{"compound": "tetragonal YNi₂Si₂", "space_group": "I4/mmm, No. 139", "method": "r2SCAN+rVV10", "E_form [eV per atom]": -0.89}
{"compound": "B2 FeSi", "system": "-1% biaxial strain in the (110) plane", "method": "TPSS", "average band velocity magnitude at EF [10⁵ m/s]": 1.570, "elastic strain energy [meV atom⁻¹]": 3.075, "mean in-plane normal stress in the tension-positive convention [GPa]": -4.834}
{"compound": "AuCoO2", "space_group": "P63/mmc", "method": "r2SCAN+rVV10", "calculated electronic band gap [eV]": 0.55}
{"compound": "rock salt ZnTe", "space_group": "Fm3̄m, No. 225", "expt.": "ZnTe (F-43m): volume = 28.22 Å³/atom (diffraction)", "method": "r²SCAN", "average volume per atom [Å^3/atom]": 23.5}
{"compound": "Sc3Pd2Cu", "space_group": "P4/mmm", "method": "PBEsol+SOC", "remark": "doubtful: the average over energy may be far from the value at the Fermi level itself, and can even change the other way", "density of states within about 0.2 eV of the Fermi energy [states/eV per atom]": 0.756}
{"compound": "monoclinic ordered GdInSe₂.₅S₀.₅", "space_group": "Cm, No. 8", "method": "rVV10", "mass density [g/cm³]": 5.502, "average distance from each atom to its closest neighbor [angstrom]": 2.698, "cell parameter a [angstrom]": 20.43, "lattice constant b [angstrom]": 4.212, "unit cell dimension c [angstrom]": 7.291, "conventional unit-cell parameter β [deg]": 110.9}
{"compound": "Zr3CN", "space_group": "R-3", "method": "SOGGA", "density of states within about 0.2 eV of the Fermi energy [states/eV per atom]": 0.722}
{"compound": "tetragonal Ti₂ZnNi₃Al₂", "space_group": "P4̄m2, No. 115", "method": "HSE", "E_form [eV per atom]": -0.54}
{"compound": "monoclinic CaAg₂SiSTe₃", "space_group": "Cm, No. 8", "method": "HSE", "mass density [g/cm³]": 4.838, "average distance from each atom to its closest neighbor [angstrom]": 2.459, "cell parameter a [angstrom]": 9.440, "lattice constant b [angstrom]": 9.204, "unit cell dimension c [angstrom]": 7.137, "conventional unit-cell parameter β [deg]": 129.3}
{"compound": "tetragonal Mg₂ZnO₃", "space_group": "I4/mmm, No. 139", "system": "at 16 GPa", "method": "GGA-PBEsol", "remark": "without LO-TO splitting", "top zone-centre optical mode [cm^-1]": 602}
{"compound": "tetragonal ordered BaSe₀.₇₅Te₀.₂₅", "space_group": "I4/mmm, No. 139", "system": "+1% uniaxial strain along [110]", "method": "WC", "elastic strain energy [meV atom⁻¹]": 0.439, "σ_uniaxial (tensile > 0) [GPa]": 0.435}
{"compound": "ZnCdTe2", "space_group": "P-4m2", "system": "3 + 3 superlattice", "expt.": "Cd0.5Zn0.5Te (alloy, F-43m): thermal conductivity = 2.473 W/(m K) (295 K, photopyroelectric diffusivity and effusivity)", "method": "r²SCAN", "isotropic average of the lattice thermal conductivity tensor at 300 K [W m-1 K-1]": 4.615, "300 K lattice thermal conductivity (LTC) transverse to the c axis [W m-1 K-1]": 5.090, "c-axis lattice thermal conductivity at 300 K [W m-1 K-1]": 3.663, "directionally averaged lattice thermal conductivity at 300 K without isotope scattering [W m-1 K-1]": 4.713}